formula & space group & system & functional & remark & result & observed \\
\hline
rhombohedral ordered Ga0.5Al1.5O3 & #146 & neutral Al monovacancy (site 2 of 3), 40-site supercell, all Δμ = 0 relative to the elemental phases & DFT (PBE) & doubtful: it includes the strain energy of another functional's geometry & formation energy E_f 11.95 eV & - \\
tetragonal Si2GeC & #115 & - & DFT (r2SCAN) & - & crystal density 3.881 g/cc; average nearest-neighbour interatomic distance 2.074 Å; average distance d_avg from C to the 4 nearest atoms 1.999 Å; average distance d_avg from Ge to the 4 nearest atoms 2.299 Å & - \\
alpha-HFeO2 & - & neutral H self-interstitial, 32 atoms/cell & PBE+U & - & total magnetic moment per cell 1 μ_B; highest spin magnetic moment among all atomic sites 3.819 μ_B & - \\
B20 CoSi & #198 & (001) slab, 8.8 Å thin film & DFT (r2SCAN) & - & E_surf 2.10 J/m^2 & - \\
α-Si3N4 & #159 & neutral N monovacancy (site 1 of 4), 28 atoms/cell & HSE06@PBE & - & computed maximum gap around the Fermi energy 1.912 eV; computed gap between the highest occupied and lowest unoccupied levels 1.208 eV; total magnetic moment per cell 1 μ_B; highest spin magnetic moment among all atomic sites 0.208 μ_B & undoped Si3N4 (P31c): optical gap 5.6 eV (powder, diffuse reflectance edge) \\
hexagonal LiIO3 & #173 & neutral interstitial F atom, 30 atoms/cell & PBE+D3(BJ) & doubtful & total magnetic moment per cell 0.000 μ_B; highest spin magnetic moment among all atomic sites 0.000 μ_B & - \\
Sc2AlN3 & C2/m & - & DFT (PBEsol) & without LO-TO splitting & highest-frequency Γ mode without LO–TO splitting 704 cm⁻¹ & - \\
tetragonal PtCuAl4 intermetallic & #97 & Pb substituting for Al, substituted fraction x = 1/16 & revPBE & - & average DOS within approximately ±0.4 eV of the Fermi level 0.369 states/eV per atom & - \\
ε-InSe & - & freestanding sheet, thickness 1 layer & SevenNet-l3i5 (machine-learned potential) & doubtful: it includes the strain energy of another functional's geometry & ΔEf -0.53 eV atom⁻¹ & - \\
tetragonal SrCaRu2O6 (strontium calcium ruthenium oxide) & #121 & - & DFT (PBEsol) & - & magnetic moment per atom 0.31 Bohr magnetons per atom & - \\
orthorhombic Ag2PbGeS4 & #39 & - & DFT (r2SCAN) & doubtful: it includes the strain energy of another functional's geometry & ΔEf -0.28 eV atom⁻¹ & Ag2PbGeS4 (phase not stated): formation enthalpy -303.6 kJ/mol (298 K, saturated solid solution based on the compound, extrapolated from 240-290 C, EMF) \\
rutile SnO2 & P42/mnm & neutral Sn vacancy, 24-atom cell & DFT (PBEsol) & - & total magnetic moment per cell 3.992 μ_B; highest spin magnetic moment among all atomic sites 0.563 μ_B & - \\
delafossite AgInO2 & - & Pb substituting for In, substituted fraction x = 1/7 & DFT (PBEsol) & - & substitution energy 1.97 eV & - \\
monoclinic NaYSeS & #8 & - & DFT (PBEsol) & - & compression modulus 44 GPa & - \\
ZrTiN2 & P4/mmm & - & DFT (PBEsol) & - & average DOS within approximately ±0.2 eV of the Fermi level 0.421 states/eV per atom; Fermi velocity averaged over the Fermi surface 7.260 10⁵ m/s & - \\
beta-V2O5 & #11 & freestanding sheet, 2 monolayers & HSEsol & - & ionisation energy 9.89 eV & - \\
monoclinic MgZn2O3 (magnesium zinc oxide) & #8 & Y substituting for Mg (site 1 of 2), substituted fraction x = 1/6 & DFT (PBEsol) & - & computed maximum gap around the Fermi energy 1.318 eV; computed gap between the highest occupied and lowest unoccupied levels 0.000 eV & MgZn2O3 (alloy, P63mc): band gap 3.99 eV (film, optical transmission) \\
hexagonal SnC (tin carbide) & #186 & N substituting for C (site 2 of 3), substituted fraction x = 1/24 & DFT (r2SCAN) & doubtful: the moment doesn't fit the electron count, so bands are partly filled on this k-mesh & total magnetic moment per cell 0.556 μ_B; highest spin magnetic moment among all atomic sites 0.074 μ_B & - \\
trigonal WSeTe & #164 & freestanding sheet, 3 monolayers & HSE06@PBE & doubtful & electron affinity 3.14 eV & - \\
rhombohedral ZnSiN2 & #160 & S substituting for N (next to 1 Si), substituted fraction x = 1/14 & DFT (PBE) & - & cell length a 3.140 Å; c 15.82 Å; average distance from the dopant site to its nearest neighbor 2.144 Å; relative change in volume per atom 4.433 % & - \\
monoclinic Li4C2SO5 & #5 & - & MACE-MPA-0 (machine-learned potential) & - & ΔEf -1.77 eV atom⁻¹ & - \\
tetragonal CaNiZnP2 (calcium nickel zinc phosphide) & #119 & (100) slab, 5.8 Å thin film & DFT (PBEsol) & - & E_vac − EF 4.17 eV & - \\
rhombohedral MgO2 (magnesium oxide) & #166 & (11-20) slab, 4.8 Å thin film & DFT (PBEsol) & - & electron affinity 2.23 eV & - \\
rhombohedral ordered Cd0.5Zn0.5S & #160 & (11-20) slab, 5.9 Å thin film & PET-MAD-S 1.6+D3(BJ) (machine-learned potential) & - & E_surf 0.62 J/m^2 & - \\
monoclinic Sn2GeSe6 & #12 & freestanding sheet, 2 monolayers & r2SCAN+rVV10 & - & ionisation energy 6.09 eV & - \\
hexagonal NbWS4 (niobium tungsten sulfide) & #187 & Sb substituting for Nb, substituted fraction x = 1/4 & PBE+D3(BJ) & - & substitution energy 4.72 eV & - \\
rhombohedral TiNbCN & #160 & (11-20) slab, 6.1 Å thin film & DFT (PBEsol) & - & E_surf 3.18 J/m^2 & - \\
RbInS2 & I4/mcm & - & DFT (PBEsol) & - & computed maximum gap around the Fermi energy 2.152 eV; computed gap between the highest occupied and lowest unoccupied levels 2.152 eV & - \\
Ga2TeSe & Cm & sheet, 2 layers & PBE+D3(BJ) & doubtful & ionisation energy 4.70 eV & - \\
monoclinic SnPbAl4O8 (tin lead aluminum oxide) & #6 & - & revPBE & doubtful: it includes the strain energy of another functional's geometry & energy of mixing ΔE_mix (reference states: PbAl2O4 and SnAl2O4, both in space group Ama2) -3.272 meV atom⁻¹ & - \\
rutile TiO2 & #136 & at a (001) biaxial strain of -1% & DFT (PBEsol) & - & cell length a 4.548 Å; c 2.958 Å & unstrained TiO2 (rutile, P42/mnm): a = 4.593 Å \\
rhombohedral Li4Ag2InBi intermetallic & #160 & (11-20) slab, 9.3 Å thin film & RPBE & - & E_vac − EF 3.48 eV & - \\